Calculated properties

ordered PbS0.2Te0.8 in Immm by HSE06 -> crystal density 7.962 g/cm3, nearest-neighbor distance averaged over all atoms 3.159 Å, a 4.515 Å, length of lattice vector b 6.432 Å, c lattice constant 22.67 Å, average distance from Te to its 6 nearest neighbors 3.239 Å
SiO2 in I-42d, Au substituting for Si, 1 in 16 by r²SCAN -> substitutional energy 12.58 eV
Sc8C3NS3 in R-3m, Hf dopant on a Sc site (6-fold site), 1 out of 16 by PBEsol -> substitutional energy -0.16 eV
Zn2WO4 in C2/c by r²SCAN -> minimum interatomic distance 1.779 Å
RbLiH2Cl4 in I222 by PBEsol+D3 -> atomic volume 21.7 Å3/atom
MgV2O5 in Cmcm by PBEsol -> calculated band gap 0.57 eV
TeO3 (tellurium(VI) oxide) in C2/m, nanosheet, 2L by r2SCAN+rVV10 -> calculated band gap 3.26 eV [measured: bulk TeO3 (R-3c): band gap = 3.1 eV (reanalysis of a published diffuse reflectance spectrum)]
GeSi4C2 in Cm, neutral Si vacancy (site 4 of 8), 42-atom cell by OFR2 -> mean density of states in a window of roughly ±0.4 eV centred on EF 0.169 states/eV per atom